Simulation summary

Formula, Symmetry, System, Method, V/N [A^3/atom], measured
Mn3O4, Fdd2, -1.6% uniaxial strain along [001], PET-OMat-S (machine-learned potential), 11.9, unstrained Mn3O4 (I41/amd): volume 11.22 Å³/atom (diffraction)
TeMoO₆, #123, at p = 2.5 GPa, PET-MAD-S 1.6 (machine-learned potential), 13.4, -
CaFCl, #216, -, LDA, 18.3, CaFCl (P4/nmm): volume 17.23 Å³/atom (diffraction)
NbOCl₃, #136, at p = 1.5 GPa, r2SCAN+rVV10, 21.0, NbOCl3 (P42/mnm) at ambient pressure: volume 23.40 Å³/atom (diffraction)
Hf2Rh, I4/mcm, -, r2SCAN, 19.3, -
hexagonal InN, -, (0001)-plane biaxial strain: -1.5%, PBE, 15.8, unstrained InN (P63mc): volume 15.39 Å³/atom (diffraction)
Ti₃Al₃C₅, #194, -, PBEsol, 10.6, -
In₃Au₂AlSb₆, #21, -, r2SCAN, 32.1, -
Hf₅S₆Se₂Te₂, #8, -, PBE+D3(BJ), 24.0, -
Cd2HgZnS4, P3m1, -1.6% biaxial strain in the (0001) plane, r2SCAN, 23.6, -
Pb₇SSe₃Te₃, #8, -, r2SCAN, 31.5, -
CuAl₃, #123, -, EAM (force field), 15.5, -
CrN, I4/mmm, -1.2% biaxial strain in the (001) plane, MACE-MPA-0 (machine-learned potential), 8.5, unstrained CrN (Fm-3m): volume 8.92 Å³/atom (diffraction)
wurtzite AlAs, #186, -, PET-OMAD-S (machine-learned potential), 22.9, AlAs (F-43m): volume 22.67 Å³/atom (diffraction)
In₂GaAs₃, #119, (001)-plane biaxial strain: -3%, PBEsol, 25.5, -
MgMnGe₂N₄, #8, -, SevenNet-0 (machine-learned potential), 13.5, -
YSc2Al2N5, R-3m, -, MACE-MPA-0 (machine-learned potential), 10.9, -
Hf₂ZrGeO₈, #38, -, PBEsol, 10.7, -
SnGeGaSb₃Te₈, #6, -1.2% strain applied along the [010] axis, LDA, 28.6, -
BiSbSe₃, #160, at p = 8 GPa, PBEsol, 23.1, -
wurtzite InP, P63mc, -, PET-OMat-S (machine-learned potential), 26.4, InP (F-43m): volume 25.27 Å³/atom (diffraction)
CoAl₄, #87, +1.6% strain applied along the [001] axis, EAM (force field), 15.5, -
CuMnO₂, #2, at p = 4.5 GPa, r2SCAN, 11.1, CuMnO2 (C2/m) at ambient pressure: volume 11.38 Å³/atom (diffraction)
Si-I, -, -, PBE, 20.5, "volume 20.02 Å³/atom (300 K, diffraction)"